NaCO2 in P21/c, no. 14 by GGA-PBEsol → minimum optical phonon frequency ω_min at the Γ point (imaginary modes negative) 56.31 1/cm, ε_∞ (isotropic average) 2.359, zero-frequency electronic refractive index (directional average) 1.536 [measured: refractive index = 1.415 (at 589 nm, least principal value)]
CuPt-ordered GaAlAs2 in R3m, no. 160 by MACE-MPA-0 (machine-learned potential) → minimum optical phonon frequency ω_min at the Γ point (imaginary modes negative) 70.55 1/cm